DFT results

V₇Ir intermetallic in I4/mmm, #139 by HSE -> volume 13.0 Å^3/atom
alpha-VBiPbO₅, at 2.5 GPa by GGA-PBEsol -> volume 14.7 Å^3/atom
SnBr₂I₂ in C2/c, #15, at 3 GPa by rVV10 -> volume 33.6 Å^3/atom
calcium zinc nitride Ca₂ZnN₂ in C2/m, #12 by GGA-PBEsol -> volume 16.0 Å^3/atom [observed: Ca2ZnN2 (I4/mmm): volume = 16.26 Å³/atom (diffraction)]